DFT results

We ran DFT (PBEsol) on trigonal ordered Na$_{0.5}$Li$_{2.5}$P [P3m1, No. 156] (under biaxial strain of +2% in the (0001) plane, other dimensions fixed) (remark: without LO-TO splitting) and found that its highest zone-center phonon frequency is 445 cm⁻¹.
When tetragonal gold zinc hydride (AuZnH$_2$) [P4/mmm, No. 123] is calculated with DFT (PBEsol) (remark: without LO-TO splitting), the highest zone-center phonon frequency is 2280 cm⁻¹.
We ran DFT (LDA) on 3R-MoS2 [R3m] (+1.5% shear strain between [0001] and [11-20]) (remark: without LO-TO splitting) and found that its highest zone-center phonon frequency is 470 cm⁻¹. When unstrained MoS2 (P63/mmc) is measured, the highest zone-centre phonon is 470 cm⁻¹ (300 K, infrared reflectivity).
We ran DFT (PBEsol) on orthorhombic Cd$_2$BeS$_2$Se [Imm2, No. 44] (remark: without LO-TO splitting) and found that its highest zone-center phonon frequency is 550 cm⁻¹.
We ran MACE-MPA-0 (machine-learned potential) on orthorhombic sodium lanthanum titanium sulfide (NaLaTi$_2$S$_6$) [Amm2, No. 38] (remark: without LO-TO splitting) and found that its highest zone-center phonon frequency is 371 cm⁻¹.
When zinc-blende ZnSe [F-43m] (-0.75% biaxial strain in the (110) plane) is calculated with DFT (PBEsol) (remark: without LO-TO splitting), the highest zone-center phonon frequency is 215 cm⁻¹. Experimentally, unstrained ZnSe (zinc blende, F-43m) has a highest zone-centre phonon of 205 cm⁻¹ (powder, 300 K, Raman scattering).
We ran MACE-MPA-0 (machine-learned potential) on trigonal titanium molybdenum chromium nitride (TiMo$_4$Cr$_3$N$_8$) [P3m1, No. 156] (remark: without LO-TO splitting) and found that its highest zone-center phonon frequency is 614 cm⁻¹.
We ran MACE-MPA-0 (machine-learned potential) on TiPtSi2 [Pmn21] (remark: without LO-TO splitting) and found that its highest zone-center phonon frequency is 311 cm⁻¹.
We ran MACE-MPA-0 (machine-learned potential) on monoclinic platinum cobalt nickel silicide (PtCoNi$_2$Si$_4$) [Pm, No. 6] (remark: without LO-TO splitting) and found that its highest zone-center phonon frequency is 391 cm⁻¹.
When trigonal titanium oxide (TiO$_2$) [P3$_2$21, No. 154] (+0.8% (0001) biaxial strain) is calculated with DFT (PBE) (remark: without LO-TO splitting), the highest zone-center phonon frequency is 947 cm⁻¹. Measurements on unstrained TiO2 (rutile, P42/mnm) find a highest zone-centre phonon of 826 cm⁻¹ (B2g, highest Raman-active mode).
When rhombohedral NaAgClBr [R3m, No. 160] (+3% (0001) biaxial strain) is calculated with MACE-MPA-0 (machine-learned potential) (remark: without LO-TO splitting), the highest zone-center phonon frequency is 143 cm⁻¹.
We ran DFT (PBEsol) on rock-salt NbC [Fm-3m] (-2.4% biaxial strain in the (001) plane, other dimensions held) (remark: without LO-TO splitting) and found that its highest zone-center phonon frequency is 623 cm⁻¹. In the lab, unstrained NbC (Fm-3m) shows a zone-centre TO phonon of 17 THz (zone-centre optical mode, TO and LO not distinguished).
We ran AM05 on cubic nickel silicide (Ni$_3$Si) [Pm$\bar{3}$m, No. 221] (+2% (001) biaxial strain) (remark: without LO-TO splitting) and found that its highest zone-center phonon frequency is 322 cm⁻¹.
When TiSi [Cmmm] (+1.5% uniaxial strain along [001], other dimensions held) is calculated with PET-OMat-S (machine-learned potential) (remark: without LO-TO splitting), the highest zone-center phonon frequency is 352 cm⁻¹.
When monoclinic NbHfGa$_6$ intermetallic [C2/m, No. 12] is calculated with PET-MAD-S 1.6 (machine-learned potential) (remark: without LO-TO splitting), the highest zone-center phonon frequency is 239 cm⁻¹.
We ran DFT (PBE) on tetragonal Hf$_2$Au intermetallic [I4/mmm, No. 139] (under biaxial strain of +4.5% in the (001) plane, other dimensions fixed) (remark: without LO-TO splitting) and found that its highest zone-center phonon frequency is 142 cm⁻¹.
We ran PET-MAD-S 1.6 (machine-learned potential) on orthorhombic ordered Hf$_{0.5}$Zr$_{0.5}$B [Pmc2$_1$, No. 26] (remark: without LO-TO splitting) and found that its highest zone-center phonon frequency is 668 cm⁻¹.
When titanium nitride (TiN) (+1.5% [111] uniaxial strain) is calculated with GFN1-xTB (tight binding) (remark: without LO-TO splitting), the highest zone-center phonon frequency is 278 cm⁻¹.
We ran MEAM (force field) on B2 LiMg (at 1.5 GPa) (remark: without LO-TO splitting) and found that its highest zone-center phonon frequency is 284 cm⁻¹.
We ran SevenNet-l3i5 (machine-learned potential) on orthorhombic hafnium zirconium niobium oxide (Hf$_2$ZrNbO$_8$) [Pmm2, No. 25] (remark: without LO-TO splitting) and found that its highest zone-center phonon frequency is 645 cm⁻¹.
We ran SevenNet-0 (machine-learned potential) on CdMgW2O8 [P2] (remark: without LO-TO splitting) and found that its highest zone-center phonon frequency is 846 cm⁻¹.
When aluminium chloride [C2/m, no. 12] (+1% uniaxial strain along [010], other dimensions held) is calculated with PBE+D3(BJ) (remark: without LO-TO splitting), the highest zone-center phonon frequency is 438 cm⁻¹.
We ran DFT (PBEsol) on CuPt-ordered InP$_{0.5}$As$_{0.5}$ (remark: without LO-TO splitting) and found that its highest zone-center phonon frequency is 300 cm⁻¹.
We ran Stillinger-Weber (force field) on rhombohedral CdHgSTe [R3m, No. 160] (remark: without LO-TO splitting) and found that its highest zone-center phonon frequency is 328 cm⁻¹.
When tetragonal CoPt intermetallic [P4/mmm, No. 123] (cell parameters taken from PdPt) is calculated with DFT (PBEsol) (remark: without LO-TO splitting), the highest zone-center phonon frequency is 136 cm⁻¹.
We ran DFT (PBEsol) on a freestanding sheet of platinum sulfide (PtS$_2$) (remark: without LO-TO splitting) and found that its highest zone-center phonon frequency is 335 cm⁻¹.
We ran DFT (PBE) on ZnHgTe2 [R3m] (+1% biaxial strain in the (0001) plane) (remark: without LO-TO splitting) and found that its highest zone-center phonon frequency is 163 cm⁻¹.
We ran SevenNet-l3i5 (machine-learned potential) on TiGe2O6 [C2] (remark: without LO-TO splitting) and found that its highest zone-center phonon frequency is 938 cm⁻¹.
We ran DFT (PBE) on monoclinic chromium chloride (Cr$_2$Cl$_5$) [C2/c, No. 15] (remark: without LO-TO splitting) and found that its highest zone-center phonon frequency is 305 cm⁻¹.
When rhombohedral vanadium iron oxide (VFeO$_3$) [R3, No. 146] is calculated with PET-OMat-S (machine-learned potential) (remark: without LO-TO splitting), the highest zone-center phonon frequency is 755 cm⁻¹.
We ran r2SCAN+D3(BJ)-ATM on Cs2SeBr6 [Fm-3m] (remark: without LO-TO splitting) and found that its highest zone-center phonon frequency is 212 cm⁻¹.
We ran DFT (PBEsol) on TiSi2O6 [C222] (at 4 GPa) (remark: without LO-TO splitting) and found that its highest zone-center phonon frequency is 1192 cm⁻¹.